Simulation summary

When CdIn4Sb4S in R3m is calculated with r2SCAN+rVV10, Reuss's bound at 300 K, the KR (300 K, r2SCAN+rVV10) is 45.9 GPa.
We ran r2SCAN+rVV10 on Ba2InSbSe5 in Cmc21 and found that its crystal density is 5.59 g/cm³, its decomposition energy ΔEd (compound minus competing phases) is -11 meV/atom and its cohesive energy of the solid is 4.00 eV/atom. In the lab, Ba2InSbSe5 (orthorhombic) shows a density of 5.65 g/cm³ (153 K, calculated from X-ray cell).
When ZrSe2S in P2_1/m is calculated with r2SCAN+rVV10, the bulk elastic modulus is 41 GPa.
When TiTaSi4 in Amm2 is calculated with DFT-r2SCAN, the crystal density is 6.53 g/cm³, the decomposition energy ΔEd (compound minus competing phases) is 104 meV/atom, the cohesive energy of the solid is 5.62 eV/atom and the density of states at the Fermi energy is 0.42 per eV per atom.
We ran r2SCAN+DMFT at 600 K with J = 0.55 eV and a fixed double counting, paramagnetic, from the conductivity under 0.5 eV on ZrMn6GaSn5 in P-6m2 (j: 0.55, double counting: fixed, bands: r2scan, kelvin: 600, wavelength: 5000) and found that its plasma energy from the DMFT conductivity integrated up to 0.5 eV is 3.37 eV.
We ran DFT-r2SCAN on ThSbSe in P4/nmm and found that its electrical resistivity due to phonon scattering at 300 K along the least resistive direction is 13.77 μΩ cm.
We ran DFT-HSE06 on Ag3(SO4)F in P-43m and found that its calculated electronic band gap is 2.56 eV.
We ran DFT-r2SCAN on Cu2CdSiTe2Se2 in Fmm2 (temperature: 600, carriers: electrons, doping: 19) and found that its longitudinal modulus M passed to AMSET is 91 GPa.
When vanadium(III) oxide chloride (VOCl) in Pmmn is calculated with r2SCAN+U+rVV10, the bulk elastic modulus is 45 GPa.
We ran r2SCAN, with independent particles on Zr5InPb3 in P63/mcm and found that its film extinction coefficient at 365 nm is 2.46 and its n (film, λ = 365 nm) is 2.89.
We ran r2SCAN+rVV10 on Sc3N2S in P-3m1 and found that its mean atomic volume is 13.2 Å³/atom.
We ran r2SCAN+rVV10 on Ge2TeS in Pm and found that its formation enthalpy is -0.09 eV/atom.
When CaZr(AsO4)2 in I-4m2 is calculated with DD-r2SCANH with spin-orbit coupling, the calculated electronic band gap is 7.18 eV.
When Y5CuS4 in I4/m (temperature: 300, mass of: Cu, mass: 254.0) is calculated with Boltzmann equation in the hybrid HSE06, with Cu's mass set to 254 (remark: without scattering by electrons; metallic, and in good metals electrons carry most of the heat; the lattice part leaves out scattering by electrons, so may be too high), the orientationally averaged κph at T = 300 K from the BTE with HSE06 force constants and an artificial mass for one element is 10.10 W/m·K, the largest principal value of the HSE06 BTE lattice thermal conductivity tensor at 300 K after mass substitution on one element is 12.46 W/m·K, the smallest eigenvalue of κ_lat (HSE06, phonon BTE, T = 300 K, one element's mass altered) is 8.91 W/m·K, the lattice thermal conductivity anisotropy ratio κ_max/κ_min at 300 K (BTE, HSE06, one element's mass changed) is 1.40, the isotopically pure κ_lat at 300 K (orientational average, phonon BTE, HSE06, mass substitution on one element) is 10.47 W/m·K and the a-axis lattice thermal conductivity at 300 K (BTE, HSE06, atomic mass of one element modified) is 8.91 W/m·K.
When DyZn5 in P6/mmm is calculated with DFT-r2SCAN, the mean atomic volume is 16.4 Å³/atom. In experiments on it, the volume is 17.75 Å³/atom (diffraction).
We ran DFT-r2SCAN on Tm2Ni2Sn in P4/mbm and found that its formation enthalpy is -0.63 eV/atom.
We ran DFT-r2SCAN on Ta3Mo5 in Immm and found that its crystal density is 12.91 g/cm³, its decomposition energy ΔEd (compound minus competing phases) is 3 meV/atom and its density of states at the Fermi energy is 0.43 per eV per atom.
We ran DFT-r2SCAN on Lu2O3 in Ia-3 (temperature: 295) and found that its phonon thermal conductivity along the c axis at 295 K from r2SCAN Boltzmann transport calculations is 14.09 W/m·K.
When α-PbBiVO5 is calculated with Boltzmann equation in r2SCAN, the ⟨Γ/ω⟩ (phonon BTE, r2SCAN, 300 K) is 11.26 %.
When NdPtI in P-3m1 is calculated with r2SCAN+rVV10, the mean atomic volume is 31.3 Å³/atom.
We ran DFT-r2SCAN on ZrCu4Si2 in R-3m and found that its calculated electronic band gap is 0.00 eV.
When hydrogen azide (N3H) in Cc is calculated with r2SCAN+rVV10, the total magnetic moment per atom is 0.00 μB/atom.
When silver aluminium telluride (AgAlTe2) in I-42d is calculated with DFT-HSE06, the smallest vertical energy difference, up to 5 eV, between the electron band and the next band near the conduction band edge in HSE06 is 0.46 eV.
We ran DFT-r2SCAN on Sr3LaFe2Ta2O12 in P1 and found that its crystal density is 6.99 g/cm³, its decomposition energy ΔEd (compound minus competing phases) is 9 meV/atom and its cohesive energy of the solid is 6.43 eV/atom.